Mg3SrSiN4 [No. 88]; rev-vdW-DF2; average volume per atom: 12.6 Å3/atom; vs experiment: volume 12.40 Å³/atom (293 K, diffraction)
AlI3 [P21/c]; GGA-PBE; average volume per atom: 54.8 Å3/atom; vs experiment: volume 41.17 Å³/atom (diffraction)
half-Heusler lithium zinc nitride; GGA-PBEsol; average volume per atom: 9.5 Å3/atom; vs experiment: volume 9.67 Å³/atom (diffraction)
LuPrSe3 [No. 63]; r2SCAN+D4; average volume per atom: 26.1 Å3/atom; vs experiment: volume 25.67 Å³/atom (193 K, diffraction)
SnGa4S7 [No. 7]; vdW-DF-cx; average volume per atom: 22.8 Å3/atom; vs experiment: volume 22.91 Å³/atom (293 K, diffraction)
orthorhombic strontium metaplumbate; LAK; average volume per atom: 15.2 Å3/atom; vs experiment: volume 14.54 Å³/atom (diffraction)
Pb2Nb2O15Se4 [No. 15]; LAK; average volume per atom: 16.1 Å3/atom; vs experiment: volume 15.45 Å³/atom (293 K, diffraction)
C15 Ir2Y [No. 227]; r2SCANh; average volume per atom: 17.7 Å3/atom; vs experiment: volume 17.58 Å³/atom (diffraction)